Li7Cu4Si4 in P-43m
functional: DFT-r2SCAN
density: 3.59 g/cm^3
cohesive energy per atom: 3.23 eV atom⁻¹
N(EF): 0.307 per eV per atom

Si3P2 in P3m1
functional: DFT-r2SCAN
magnetic moment per atom: 0.00 μ_B/atom

BiSbO2I2 in Pmma
functional: r2SCAN+D4
density: 7.04 g/cm^3
energy relative to competing phases: 39 meV per atom

Ba2AuGa in R3m
functional: DFT-r2SCAN
formation energy: -0.58 eV atom⁻¹

BeH2 in I-42d
functional: DFT-r2SCAN
shear modulus G: 24 GPa
Young's modulus of elasticity: 53 GPa

RaBaCu4As4 in Cmmm
functional: DFT-PBEsol
calculated bandgap: 0.00 eV

TeICl in P21/m
functional: DFT-r2SCAN
electric field gradient Vzz at the I site: 102.45 10²¹ V/m²
field-gradient asymmetry (Vxx − Vyy)/Vzz at the I nucleus: 0.03
¹²⁷I NQR frequency ν2 (±3/2 ↔ ±5/2): 511.2 MHz

half-Heusler ZrRhSb
functional: r2SCAN+rVV10
lowest optical phonon frequency at Γ: 187 cm^-1
frequency of the highest optical mode at the Γ point (LO–TO splitting included): 250 cm^-1
mean wavenumber of the polar vibrational modes: 208 cm^-1

AgLuS2 in I4_1md
functional: DFT-HSE06
calculated bandgap: 1.90 eV

CsCu3S2 in P-3m1
functional: DFT-r2SCAN
formation energy: -0.62 eV atom⁻¹

magnesium imide (MgNH) in P3m1
functional: DFT-r2SCAN
magnetic moment per atom: 0.00 μ_B/atom

Na3VS4 in I-43m
functional: DFT-r2SCAN
average volume per atom: 21.7 Å³ per atom
lab value: Na3VS4 (P-421c): volume 22.65 Å³/atom (293 K, diffraction)